## RhNi$_{5}$In$_{3}$Sn$_{3}$ (#25), Ga$_{\mathrm{Sn}}$ (next to 3 In, 4 Ni and 2 Rh), 1/6 substitution
PET-OMAD-S (machine-learned potential) results
ΔE$_{sub}$: -0.07 eV

## Cs$_{3}$K$_{2}$AgBi$_{2}$ (#12)
PBEsol results
atomic volume: 42.0 Å³/atom

## Ga7N3SbAs3 (R3)
PET-OMAD-S (machine-learned potential) results
polycrystalline transverse sound velocity: 2.927 km s⁻¹
θ$_{D}$ from the mean sound velocity: 373.5 K

## RaTe (Fm-3m)
HSE06 results
calculated energy band gap: 2.58 eV

## TiAlN (100) (#119), thickness t = 4.2 Å
LDA results
work function Φ: 3.28 eV

## SrB$_{2}$C$_{2}$ (#127)
r2SCAN results
a: 5.391 Å
unit cell dimension c: 4.097 Å
mass per unit volume: 3.717 g/cc
⟨d$_{NN}$⟩: 1.809 Å
separation of the closest pair of atoms: 1.540 Å

## β-BeO, Cd$_{\mathrm{Be}}$, 1/32 substitution
B3PW91 results
calculated widest DOS gap near the Fermi level E$_{F}$: 7.941 eV
calculated E$_{gap}$ (HOMO-LUMO): 7.941 eV
experiment: undoped BeO (wurtzite, P63mc): band gap 10.6 eV

## Al$_{4}$N$_{2}$PAs (#160)
r2SCAN results
density of states within about 0.4 eV of the Fermi energy: 0.075 states/eV per atom

## Ti$_{6}$As$_{2}$O (#12)
PBEsol results
ΔH$_{f}$: -1.23 eV per atom

## Au8CuIn2 (Immm), (001) surface, 11.8 Å film
HISS results
calculated energy band gap: 0.00 eV

## Fe8Co4SiGe3 (P-43m)
HSE06 results
total magnetic moment per atom: 1.66 μB/atom

## MgGd$_{3}$AlS$_{7}$ (#173)
PBEsol results
a: 9.645 Å
unit cell dimension c: 6.082 Å

## YScInN$_{3}$ (100) (#129), thickness t = 9.9 Å
LDA results
remark: doubtful: it includes the strain energy of another functional's geometry
surface energy per unit area: 2.18 J m⁻²

## MgHg$_{2}$Te$_{3}$ (#9)
HSE06 results
a: 7.993 Å
lattice parameter b: 13.84 Å
unit cell dimension c: 8.011 Å
mass per unit volume: 6.429 g/cc
⟨d$_{NN}$⟩: 2.813 Å
∠(a, c) of the conventional cell: 109.6 °

## Pd2Au2Ag3 (C2/m)
r2SCAN+SOC results
atomic volume: 16.5 Å³/atom

## Bi$_{4}$Se$_{3}$SCl$_{4}$ (#6)
vdW-DF-C09 results
atomic volume: 26.6 Å³/atom